PBE0 run on ordered Cd0.5Zn0.5Se [P3m1] finished: theoretical band gap = 2.20 eV [measured: Cd0.5Zn0.5Se (alloy, F-43m): band gap = 2.1 eV (experimental value quoted from Adachi's 2009 compilation)]